Calculated properties

compound  space group  functional  theoretical min. direct gap [eV]  measured
tetragonal MgZnO2  #99  TPSS  3.015  MgZnO2 (alloy, P63mc): band gap = 4.5 eV (film)